Calculated properties

compound, symmetry, case, observed, functional, remark, result
YLuP2O8, I-4m2, -, -, DFT (PBEsol), -, m_e* 0.49 m_e
ordered Cd0.5Hg0.5S0.5Se0.5, P3m1, -, -, DFT (PBEsol), -, volumetric mass density 6.549 g/cm3; average nearest-neighbour interatomic distance 2.571 Å; lattice parameter a 4.234 Å; cell parameter along the c axis 6.925 Å; average distance from the Hg site to its 4 nearest neighbors 2.613 Å
Rb2NaRhF6, Fm-3m, on the lattice of K2NaRhF6, -, DFT (PBEsol), -, theoretical band gap 2.0 eV
rhombohedral elemental antimony, -, -0.75% biaxial strain in the (10-10) plane, "unstrained Sb (A7, alpha-arsenic type, R-3m): a = 4.3, c = 11.252 Å; unstrained Sb (trigonal, R-3m): density 6.691 g/cm³ (single crystal, 298 K)", DFT (PBEsol), -, cell parameter along the c axis 10.98 Å; volumetric mass density 6.841 g/cm3; average nearest-neighbour interatomic distance 2.919 Å; shortest bond length from Sb to its first coordination sphere 2.919 Å; largest Sb–ligand distance in the first coordination shell 3.284 Å; lattice strain Δd/d_0 of the (10-10) planes 0.638 %
BeZnS2, P-4m2, -, -, DFT (PBE), without LO-TO splitting, highest-frequency Γ mode without LO–TO splitting 550 cm^-1
ordered Ge0.125Si0.875, R3m, -, -, PET-OMAD-S (machine-learned potential), -, G_H 49.12 GPa; modulus of elasticity (Hill average) 123.6 GPa; C11 158.4 GPa; C12 53.20 GPa; C13 44.04 GPa; C33 167.0 GPa
ordered In0.25Al0.75P, P-4m2, -, -, DFT-LDA, -, V/N 21 A^3/atom
ordered Ta0.5Nb0.5W, P4/mmm, -, -, DFT (r2SCAN), -, direction-averaged ρλ 6.448 10⁻¹⁶ Ω m²; basal-plane ρλ 6.428 10⁻¹⁶ Ω m²; ρλ figure of merit for c-axis transport 6.489 10⁻¹⁶ Ω m²; VRH Poisson's ratio 0.370; longitudinal wave velocity of the polycrystalline aggregate 4.674 km s⁻¹; transverse elastic wave velocity in the polycrystal 2.120 km s⁻¹
AlAg, P4/nmm, -, AlAg (R-3m): volume 17.18 Å³/atom (diffraction), PET-OMAD-S (machine-learned potential), -, V/N 16 A^3/atom
boron nitride (BN), P-6m2, "-4.5% biaxial strain in the (0001) plane, other dimensions held", -, non-SCC DFTB+LJ (tight binding), doubtful, m_e* 0.66 m_e
cubic boron monoarsenide, F-43m, -, -, DFT (PBEsol), -, m_e* 0.29 m_e
CsCl-type PdIn, -, -, -, DFT (PBEsol), -, bulk modulus B_0 137 GPa
cubic barium difluoride, -, -, -, DFT (PBE), doubtful, orientationally averaged effective hole mass (harmonic average) 3.966 m_e
LiCa, P4/mmm, -, -, PET-OMAD-S (machine-learned potential), -, V/N 31 A^3/atom
NaLiS, F-43m, -, -, DFT (PBE), -, V/N 20 A^3/atom
ZrNi2Sn, Fm-3m, -, volume 15.38 Å³/atom (diffraction), PET-OMAD-S (machine-learned potential), -, V/N 15 A^3/atom
cubic potassium cesium antimonide, -, at 6 GPa, CsK2Sb (Fm-3m) at ambient pressure: band gap 1.0 eV, hybrid DFT (HSE06), -, theoretical lowest direct bandgap 1.922 eV
Na2LiRh3O6, C2/m, -, -, DFT (PBEsol), doubtful, orientationally averaged effective hole mass (harmonic average) 4.771 m_e
Sr2ZnN2, I4/mmm, +1.5% biaxial strain in the (001) plane, -, DFT (PBEsol), -, "minimum optical phonon frequency ω_min at the Γ point (imaginary modes negative) 110.2 cm^-1; isotropic average of the lattice thermal conductivity tensor at room temperature 5.002 W/m·K; κ_ph(300 K) perpendicular to the c axis 4.385 W/m·K; κ_L,c(300 K) 6.237 W/m·K; Tr(κ_L)/3 at room temperature with zero isotopic mass variance 5.090 W/m·K"
Al2NP, Pmc21, on the lattice of Ga2NP, -, DFT (PBE), -, theoretical lowest direct bandgap 0.610 eV
TiW2, I4/mmm, -, -, PET-OMAD-S (machine-learned potential), -, C44 63.29 GPa; VRH Poisson's ratio 0.357; longitudinal wave velocity of the polycrystalline aggregate 4.478 km s⁻¹; transverse elastic wave velocity in the polycrystal 2.109 km s⁻¹; θ_D from elastic constants 282.4 K
Zr2CP, P-3m1, -, -, DFT (PBEsol), -, E_f -1.0 eV per atom
TiMoC, I-4m2, -, -, PET-OMAD-S (machine-learned potential), -, G_H 81.47 GPa; modulus of elasticity (Hill average) 212.5 GPa; C11 415.8 GPa; C12 127.0 GPa; C13 124.2 GPa; C33 181.4 GPa
LiC, Immm, at 8 GPa, "LiC (orthorhombic, Immm) at ambient pressure: density 1.31 g/cm³ (X-ray); LiC (Immm): a = 3.652, b = 4.831, c = 5.434 Å (diffraction, on the paper's own axes)", DFT (r2SCAN), -, lattice parameter a 3.385 Å; b 4.674 Å; cell parameter along the c axis 5.065 Å; volumetric mass density 1.571 g/cm3; average nearest-neighbour interatomic distance 1.672 Å; shortest bond length from C to its first coordination sphere 1.245 Å
cobalt arsenic sulfide (CoAsS), P213, -, "CoAsS (cobaltite, Pca21): band gap 0.75 eV (298 K)", DFT-LDA, -, theoretical band gap 0.9 eV
B4C3, R-3m, -, -, DFT (PBEsol), -, "minimum optical phonon frequency ω_min at the Γ point (imaginary modes negative) 86.11 cm^-1; isotropic average of the lattice thermal conductivity tensor at room temperature 42.06 W/m·K; κ_ph(300 K) perpendicular to the c axis 57.92 W/m·K; κ_L,c(300 K) 10.33 W/m·K; Tr(κ_L)/3 at room temperature with zero isotopic mass variance 45.04 W/m·K"
Ga2PBi, I-42d, -, -, hybrid DFT (HSE06), -, theoretical band gap 0.5 eV
MgZn2O3, I-4m2, -, "MgZn2O3 (alloy, P63mc): band gap 3.99 eV (film, optical transmission)", B3LYP, -, theoretical band gap 3.6 eV
HfZr2CN2, P3m1, -, -, PET-OMAD-S (machine-learned potential), without LO-TO splitting, highest-frequency Γ mode without LO–TO splitting 601 cm^-1
lanthanum platinum borocarbide (LaPt2B2C), I4/mmm, -, -, DFT (r2SCAN), -, E_f -0.8 eV per atom
O3-NaScO2, -, -, -, DFT (PBEsol), -, m_e* 1.11 m_e
LiCa3, Pm-3m, -, -, DFT (PBE), -, density of states within about 0.4 eV of the Fermi energy 1.038 states/eV per atom